Simulation summary

| formula | symmetry | system | method | result | measured |
|---|---|---|---|---|---|
| Sn5Si9 | R3m | - | MACE-MPA-0 (machine-learned potential) | K_0 72 GPa | - |
| wurtzite AlSb | - | biaxial ε_∥ = +1.6%, (0001) plane | GGA-PBE | average volume per atom 31 Å3/atom | unstrained AlSb (F-43m): volume 28.86 Å³/atom (diffraction) |